{"formula": "Ta₂WVS₈", "sg": "P6̄m2, #187", "xc": "r2SCAN+D3(BJ)", "remark": "doubtful", "density of states within about 0.4 eV of the Fermi level [states/eV per atom]": 0.329}
{"formula": "UPdIn", "sg": "P6̄2m, #189", "xc": "optB88-vdW", "density of states within about 0.4 eV of the Fermi level [states/eV per atom]": 1.998, "spin polarisation near the Fermi level [%]": 69.05, "largest spin moment on one atom [μB]": 2.205, "measured": "ordered moment 1.5 μB (for U)"}
{"formula": "Chevrel-phase YMo₆S₈", "case": "neutral Va_S center (next to 4 Mo), supercell of 30 atoms", "xc": "r2SCAN+SOC", "density of states within about 0.4 eV of the Fermi level [states/eV per atom]": 0.360}
{"formula": "MoN", "sg": "P63/mmc", "xc": "MS-PBEl", "density of states within about 0.4 eV of the Fermi level [states/eV per atom]": 0.384}
{"formula": "MnFeCo₃PtNi₂", "sg": "P2/m, #10", "xc": "hybrid DFT (HSE06)", "density of states within about 0.4 eV of the Fermi level [states/eV per atom]": 0.360, "spin polarisation near the Fermi level [%]": -40.38, "largest spin moment on one atom [μB]": 4.053}
{"formula": "Ti4GeN3", "sg": "P63/mmc", "case": "Sn substituting for Ge, 25% Sn", "xc": "hybrid DFT (HSE06)", "density of states within about 0.4 eV of the Fermi level [states/eV per atom]": 0.369}
{"formula": "tantalum diboride", "sg": "P3̄m1, #164", "case": "Rh_Ta center, sublattice concentration 1/18", "xc": "r2SCAN+SOC", "density of states within about 0.4 eV of the Fermi level [states/eV per atom]": 0.259}
{"formula": "Ti7As2S2", "sg": "Imm2", "xc": "hybrid DFT (HSE06)", "density of states within about 0.4 eV of the Fermi level [states/eV per atom]": 0.456}